Calculated properties

| Formula | Symmetry | System | Theory | Result |
|---|---|---|---|---|
| Ru4Ta3O14 | P42/mnm | (100) surface | r2SCAN meta-GGA | vacuum work function 6.1 eV |
| Y14H3O14F11 | R3 | site: Y1 | an estimate of Ce³⁺'s light (PBEsol ΔSCF and a learned potential's force constants) | predicted Stokes shift ΔS of the Ce³⁺ activator 0.20 eV; estimated PL linewidth of each Ce(III) doublet component at T = 300 K 231 meV |